Simulation summary

intermetallic Mg3Al13 [Amm2], Va_Al^{0} (site 7 of 7), 32-atom supercell, Mg-rich conditions; HSE06 (remark: doubtful: it includes the strain energy of another functional's geometry); defect formation enthalpy ΔH_f: 0.88 eV
InSbSe3 (100) surface [Pnma], 5.0 Å thick; HSE06; calculated E_g: 1.03 eV; vs measured: bulk InSbSe3 (Pnma): band gap 0.92 eV (optical measurement)
HgTeCl [P-1], sheet, 4 layers; mBEEF; m_h* (harmonic average over directions): 0.234 m0
PbFCl-type gadolinium oxychloride (100) surface, 5.8 Å thick; PBEsol; largest atomic spin magnetic moment: 6.858 μ_B
nickel aluminum germanide NiAlGe [F-43m], (110) slab, 9.9 Å thick; PBEsol (remark: doubtful); density of electronic states g(E) within roughly 0.2 eV on either side of the Fermi level: 0.350 states/eV per atom
In2Ga2S5Se (100) surface [C2], 4.6 Å thick; PBEsol; ionization potential: 6.01 eV
potassium cobalt chloride KCoCl3, film, in (10-10) orientation,, roughly 12 angstroms thick, using the ordered phase's crystallographic axes, outermost potassium atoms replaced by sodium; SOGGA; E_vac − E_F: 5.11 eV
intermetallic Mn2Fe3Pd [C2/m]; PBEsol (remark: doubtful); density of electronic states g(E) within roughly 0.2 eV on either side of the Fermi level: 1.154 states/eV per atom; spin polarisation in the vicinity of the Fermi level: 0.33 %; G_H: 120.8 GPa; Hill-averaged Young's modulus: 295.3 GPa; largest atomic spin magnetic moment: 2.002 μ_B; Poisson's ratio (Hill): 0.222
Sc5SiSe4 [I4/m]; r2SCAN; cell volume per atom: 20.5 Å^3/atom
half-Heusler DyPtSb; PBEsol+SOC; density of electronic states g(E) within roughly 0.2 eV on either side of the Fermi level: 2.474 states/eV per atom; largest atomic spin magnetic moment: 4.648 μ_B; maximum absolute m_orb over all atomic sites: 2.953 μ_B
Ti3Pt3Ge2Si [P-62m]; HSE06 (remark: doubtful: it includes the strain energy of another functional's geometry); enthalpy of formation: -0.94 eV/atom
intermetallic Zr4RuPd [P4/mmm], Va_Ru^{0}, 24-atom supercell; rVV10; density of electronic states g(E) within roughly 0.4 eV on either side of the Fermi level: 0.830 states/eV per atom
intermetallic TaRu3 (0001) surface [P63/mmc], 4.3 Å thick; v2-sregTM; E_vac − E_F: 4.70 eV
barium platinum indium oxide Ba2PtInO6 [Fm-3m]; r2SCAN-L; density of electronic states g(E) within roughly 0.4 eV on either side of the Fermi level: 0.582 states/eV per atom
CuTa2O6 [Immm], Ag substituting for Cu (site 2 of 2), 1 in 4; r2SCAN; a: 7.493 Å; unit-cell parameter b: 7.582 Å; lattice constant c: 7.618 Å; average distance from the dopant site to its 4 nearest neighbors: 2.138 Å; ΔV_atom/V_atom: 1.736 %
lanthanum titanium trioxide (LaTiO3) [R-3c], F_O, 1-in-18 replacement; LDA; density of electronic states g(E) within roughly 0.4 eV on either side of the Fermi level: 0.524 states/eV per atom